Simulation summary

* CsK2Ho(PO4)2 in P-3m1: HSE06 (remark: 4f levels left out) calculated Eg^dir 6.95 eV
* monoclinic C6H11N3 in C2/c, monoclinic: HSE06 calculated Eg^dir 5.39 eV, bandgap calculated with spin–orbit coupling (SOC) 5.37 eV
* monoclinic C5H12N2S in C2/c, monoclinic: HSE06 calculated Eg^dir 4.36 eV, bandgap calculated with spin–orbit coupling (SOC) 4.23 eV
* Bi2ZnF8 in C2/m: HSE06 calculated Eg^dir 6.24 eV, bandgap calculated with spin–orbit coupling (SOC) 5.30 eV, calculated minimum direct band gap with spin-orbit coupling 5.43 eV
* triclinic C19H15FeNO3 in P-1, triclinic: HSE06 calculated Eg^dir 2.65 eV, bandgap calculated with spin–orbit coupling (SOC) 2.62 eV
* orthorhombic Cu2O in Cmcm, orthorhombic: HSE06 calculated Eg^dir 2.41 eV, bandgap calculated with spin–orbit coupling (SOC) 1.89 eV [measured: Cu2O (cuprite, Pn-3m): band gap = 2.06 eV, band gap = 2.2 eV]
* tetragonal UOTe in P4/nmm, tetragonal: HSE06 calculated Eg^dir 0.10 eV
* rhombohedral Pu2H4Se in R-3m, rhombohedral: HSE06 calculated Eg^dir 2.56 eV
* Tl6SeI4 in P4/mnc: HSE06 calculated Eg^dir 1.91 eV, bandgap calculated with spin–orbit coupling (SOC) 1.66 eV, calculated minimum direct band gap with spin-orbit coupling 1.66 eV [measured: optical gap = 1.86 eV (at an unstated temperature), band gap = 1.86 eV (tetragonal, direct)]
* monoclinic Tl2PdI2Br4 in C2/m, monoclinic: HSE06 calculated Eg^dir 1.22 eV, bandgap calculated with spin–orbit coupling (SOC) 0.53 eV, calculated minimum direct band gap with spin-orbit coupling 0.98 eV
* monoclinic LiZr(CO3)(PO4) in P21, monoclinic: HSE06 calculated Eg^dir 6.37 eV, bandgap calculated with spin–orbit coupling (SOC) 6.27 eV
* rhombohedral Ba2LaBiO6 in R-3, rhombohedral: HSE06 calculated Eg^dir 3.82 eV, bandgap calculated with spin–orbit coupling (SOC) 3.59 eV, calculated minimum direct band gap with spin-orbit coupling 3.86 eV [measured: Ba2LaBiO6 (C2/m): band gap = 1.6 eV (optical absorption); Ba2LaBiO6 (monoclinic double perovskite, C2/m): optical gap = 1.77 eV (powder, diffuse reflectance)]
* trigonal Li3GdP2 in P-3m1, trigonal: HSE06 calculated Eg^dir 1.62 eV
* monoclinic Sr3Th2ZrP6 in C2/m, monoclinic: HSE06 calculated Eg^dir 1.00 eV, bandgap calculated with spin–orbit coupling (SOC) 0.44 eV, calculated minimum direct band gap with spin-orbit coupling 0.89 eV
* SrCaCdAsP in Cmc21: HSE06 calculated Eg^dir 1.60 eV, bandgap calculated with spin–orbit coupling (SOC) 1.53 eV
* trigonal Yb2O2(CN2) in P-3m1, trigonal: HSE06 calculated Eg^dir 4.08 eV
* K2Cu2GeS4 in P2/c: HSE06 calculated Eg^dir 2.67 eV, bandgap calculated with spin–orbit coupling (SOC) 2.60 eV [measured: K2Cu2GeS4 (monoclinic): band gap = 2.3 eV (single crystal)]
* triclinic C18H18N2 in P-1, triclinic: HSE06 calculated Eg^dir 3.51 eV, bandgap calculated with spin–orbit coupling (SOC) 3.44 eV
* monoclinic Rb5PuO6 in C2/m, monoclinic: HSE06 calculated Eg^dir 3.48 eV
* hexagonal BaIn2P2 in P63/mmc, hexagonal: HSE06 calculated Eg^dir 0.79 eV, bandgap calculated with spin–orbit coupling (SOC) 0.79 eV
* monoclinic CsNaNp2Cl8 in C2/m, monoclinic: HSE06 calculated Eg^dir 3.63 eV
* CaFe2O4-type CaGa2O4: HSE06 calculated Eg^dir 5.18 eV, bandgap calculated with spin–orbit coupling (SOC) 5.08 eV
* monoclinic Cs2Cu3F8 in C2/m, monoclinic: HSE06 calculated Eg^dir 4.49 eV
* orthorhombic Ca2Al2O5 in Ima2, orthorhombic: GW (G0W0@r2SCAN) calculated Eg^dir 6.40 eV, renormalisation factor Z at the valence-band maximum 0.80, Z(CBM) 0.85
* Na3TcN3 in P21/c: r2SCAN calculated Eg^dir 1.66 eV
* orthorhombic NaSc2F7 in Cmmm, orthorhombic: HSE06 calculated Eg^dir 8.45 eV, bandgap calculated with spin–orbit coupling (SOC) 8.38 eV
* Cu2HfTeSe2 in C2/m: r2SCAN calculated Eg^dir 0.67 eV, bandgap calculated with spin–orbit coupling (SOC) 0.37 eV
* monoclinic Bi2RhS4Cl in C2/m, monoclinic: HSE06 calculated Eg^dir 1.58 eV, bandgap calculated with spin–orbit coupling (SOC) 1.25 eV, calculated minimum direct band gap with spin-orbit coupling 1.47 eV
* Mg3N2 in R-3c: HSE06 calculated Eg^dir 2.31 eV, bandgap calculated with spin–orbit coupling (SOC) 2.31 eV [measured: Mg3N2 (Ia-3): band gap = 2.8 eV; Mg3N2 (anti-bixbyite, Ia-3): band gap = 2.8 eV]
* rhombohedral Bi2MgInO6 in R3, rhombohedral: HSE06 calculated Eg^dir 1.12 eV, bandgap calculated with spin–orbit coupling (SOC) 0.85 eV
* AlICl6 in P21: HSE06 calculated Eg^dir 3.46 eV, bandgap calculated with spin–orbit coupling (SOC) 3.30 eV, calculated minimum direct band gap with spin-orbit coupling 3.35 eV
* monoclinic YMoO4 in C2/c, monoclinic: HSE06 calculated Eg^dir 1.42 eV